First-principles data

[CHGNet 0.3.0 (machine-learned potential)] calcium metatantalate in P4_2/mnm, +2.4% biaxial strain in the (100) plane, other dimensions held: strain energy per atom = 16.77 meV per atom, direction-averaged in-plane stress σ_ip (positive for tension) = 8.646 GPa
[GGA-PBEsol] Ge3 N8 Si3 in P-6, +2.4% biaxial strain in the (0001) plane: calculated direct gap E_g,dir = 2.575 eV
[GGA-PBEsol] Se1 Te1 V1, 2D slab, +3% uniaxial strain along a shortest lattice vector: ionization potential (IP) = 5.36 eV
[PBE+D3(BJ)] Nb1 Se1 Te1 in P-3m1: ΔE_f = -0.63 eV/atom
[GGA-PBEsol] CdHgMn2S4 in P3m1 (remark: not the ground state): ΔE_f = -0.39 eV/atom
[SevenNet-l3i5 (machine-learned potential)] Al2 Lu1 O6 Sc1 in P-3m1: lowest q = 0 optical phonon frequency ν_opt (minus sign if imaginary) = 102.1 cm⁻¹
[GGA-PBE] O2 Sc2 Se1 in I4/mmm: volume = 15.1 A^3/atom
[GGA-PBE] B4 Ba1 Li8 O12 Sr1 in Cmmm: CBM effective mass = 0.61 m_e
[rev-vdW-DF2] Mo1 S1 Se1 in P-6m2, +2% uniaxial strain along [11-20]: mean transverse strain ε_trans = -0.399 %
[SevenNet-0+D3(BJ) (machine-learned potential)] hafnium germanate in C2/m (remark: without LO-TO splitting): highest-frequency Γ mode without LO–TO splitting = 905 cm⁻¹
[r²SCAN] FeCo2Ga in Cmmm (remark: doubtful): near-Fermi-level density of states (DOS, window half-width ≈ 0.2 eV) = 0.364 states/eV per atom, spin polarization near the Fermi level = 0.61 %
[GGA-PBEsol] Ge1 Si4 Sn3 in R3m, +1.6% biaxial strain in the (0001) plane, other dimensions held: nearest-neighbor distance averaged over all atoms = 2.511 Å, shortest bond length from Si to its first coordination sphere = 2.362 Å, distance from Si to its farthest first-shell neighbor = 2.601 Å
[GGA-PBE] Al1 Fe1 La2 O6 in P4/mmm, at 6 GPa: near-Fermi-level density of states (DOS, window half-width ≈ 0.2 eV) = 0.262 states/eV per atom, spin polarization near the Fermi level = -57.58 %
[r²SCAN] Ge2 Ni1 Zn1 Zr2 in Immm: near-Fermi-level density of states (DOS, window half-width ≈ 0.2 eV) = 0.381 states/eV per atom
[GGA-PBEsol] Eu1 Sn3 in Pm-3m (remark: not the ground state; doubtful): near-Fermi-level density of states (DOS, window half-width ≈ 0.2 eV) = 0.555 states/eV per atom, mean Fermi speed = 3.574 10⁵ m/s
[r²SCAN] NaCuF2 in P4/mmm (remark: doubtful): near-Fermi-level density of states (DOS, window half-width ≈ 0.2 eV) = 0.087 states/eV per atom
[rev-vdW-DF2] 1T-cobalt ditelluride: theoretical density = 7.753 g/cm³, nearest-neighbor distance averaged over all atoms = 2.545 Å, lattice parameter a = 3.757 Å, cell length c = 5.505 Å, avg. NN distance at the Co site (6 neighbors) = 2.545 Å; vs expt.: a = 3.784, c = 5.403 Å (CdI2 type, quenched); CoTe2 (marcasite, Pnnm): density 8 g/cm³ (from X-ray cell)
[GGA-PBE] Au3 Bi1 in Pmmn: near-Fermi-level density of states (DOS, window half-width ≈ 0.2 eV) = 0.407 states/eV per atom
[PBE+D3(BJ)] BiSbTe3 in C2/m (remark: doubtful): near-Fermi-level density of states (DOS, window half-width ≈ 0.2 eV) = 0.059 states/eV per atom
[GGA-PBE] Al2 Ga2 Sr1 in P-3m1: lowest q = 0 optical phonon frequency ν_opt (minus sign if imaginary) = 95.74 cm⁻¹
[SevenNet-l3i5 (machine-learned potential)] PbSbS2Br in C2/m (remark: without LO-TO splitting): highest-frequency Γ mode without LO–TO splitting = 292 cm⁻¹
[PET-OMat-S (machine-learned potential)] Ge2N2O in Cmc21, +1.6% biaxial strain in the (001) plane: volume = 14.7 A^3/atom; vs expt.: unstrained Ge2N2O (Cmc21): volume 13.68 Å³/atom (diffraction)
[PET-OMat-S (machine-learned potential)] Ga2 N1 P1 in P-3m1: ΔE_f = 0.31 eV/atom
[LDA] Br4 Cr4 O1 S3, 2D slab, +2% biaxial strain in its plane: magnetic moment = 1.00 Bohr magnetons per atom